DFT results

- (111) orthorhombic WO$_2$ surface (Pnma): DFT (r2SCAN) VBM depth below vacuum 5.21 eV
- (01$\bar{1}$3) Al$_2$Ti$_2$N surface (P$\bar{3}$m1): DFT (PBEsol) work function Φ 4.02 eV
- Pt$_2$Ir$_6$B$_8$IBr$_2$ (P$\bar{1}$): DFT (r2SCAN) shear modulus 22 GPa, Young's modulus 57 GPa
- AgBiS2 (P3121): DD-RSH-CAM with spin-orbit coupling computed energy band gap 1.01 eV; vs measured: AgBiS2 (alloy, Fm-3m): band gap = 0.79 eV (photothermal deflection spectroscopy)
- AuPt$_2$Ti$_5$C$_4$ (P$\bar{3}$m1): DFT (r2SCAN) volumetric mass density 9.86 g/cm3, energy above the lowest-energy combination of other phases 61 meV atom⁻¹, cohesive energy E$_c$ 6.56 eV/atom, total density of states (TDOS) at E$_F$ 0.25 per eV per atom
- CuNiSb$_2$ (Pmma): DFT (r2SCAN) bulk elastic modulus 104 GPa
- Sn$_6$HgPbCa$_{20}$As$_6$Se$_{18}$ (P31m): r²SCAN+rVV10 net magnetization 0.00 μB/atom
- (10$\bar{3}$) Ga$_4$ZrTm surface (C2/m): DFT (r2SCAN) r2SCAN energy change on adsorption of N$_2$ without dissociation -0.83 eV
- wurtzite ZnS: r²SCAN+rVV10 computed energy band gap 2.77 eV; vs measured: band gap = 3.91 eV (2H, 2 K, gap at Gamma)
- NbBa$_3$K$_3$O$_7$ (R3), ion: H, by: interstitial, directions: 1: HSE06 (on a learned potential's structures, which DFT didn't relax again where its forces were small, with any size correction from that potential's own relaxations, and in HSE06's lattice) hydrogen interstitial migration energy along the most favorable pathway (HSE06) 0.75 eV
- PtTa$_4$C$_3$ (P6$_3$/mmc): DFT (r2SCAN) mean atomic volume 12.7 Å3/atom
- MoBi$_{23}$As$_8$Se$_{24}$ (Cm): r²SCAN+rVV10 volumetric mass density 7.52 g/cm3, energy above the lowest-energy combination of other phases 88 meV atom⁻¹, cohesive energy E$_c$ 3.00 eV/atom
- BiKCsS$_2$ (Pc): r²SCAN+rVV10 net magnetization 0.00 μB/atom
- Y$_2$LaO$_4$ (R$\bar{3}$m): r²SCAN+rVV10 (remark: the magnetic order is undecided) net magnetization 0.06 μB/atom
- VReSi4 (P2_1/m), (210) surface: DFT (r2SCAN) specific surface energy 2.32 J m-2
- Ti4Al2Bi (P4/nmm), (001) surface: DFT (r2SCAN) work function Φ 3.46 eV